Q: What does DFT (PBE) give for alpha-BaZn2As2 (Pnma)?
A: The V/N is 23.7 Å^3/atom.
In experiments on it, the volume is 23.19 Å³/atom (diffraction).

Q: What does r2SCAN+rVV10 give for SnClF (Pnma, No. 62)?
A: The V/N is 22.1 Å^3/atom.
As measured, it has a volume of 22.59 Å³/atom (diffraction).

Task: estimate the r2SCAN meta-GGA result for BeNiF5 (P4/n, No. 85).
Answer: V/N 10.1 Å^3/atom

Q: What does r2SCAN meta-GGA give for epsilon-TiH2 (I4/mmm)?
A: The V/N is 7.1 Å^3/atom.
As measured, it has a volume of 7.25 Å³/atom (diffraction).

Task: estimate the r2SCAN+rVV10 result for KPaSe3 (Pm-3m).
Answer: V/N 32.5 Å^3/atom

Q: What does r2SCAN meta-GGA give for CaLaMgAg (F-43m, No. 216)?
A: The V/N is 28.6 Å^3/atom.

Q: What does r2SCAN meta-GGA give for ZrFe4As2 (P42/mnm, No. 136)?
A: The V/N is 14.1 Å^3/atom.

Q: What does r2SCAN meta-GGA give for SrCoN (Pbcm, No. 57)?
A: The V/N is 17.9 Å^3/atom.